Calculated properties

We ran r²SCAN on TaNbCN in #119 and found that its cell volume per atom is 10.9 Å3/atom.
We ran r2SCAN+rVV10 on a neutral C interstitial in K2PdC2 in P-3m1 (30-atom cell) and found that its calculated widest DOS gap near the Fermi level EF is 0.671 eV and its calculated gap between the highest occupied and lowest unoccupied levels is 0.295 eV. In the lab, K2PdC2 (P-3m1) shows an optical gap of 2.55 eV (at the absorption edge's inflection point, at an unstated temperature, by diffuse reflectance, on a powder).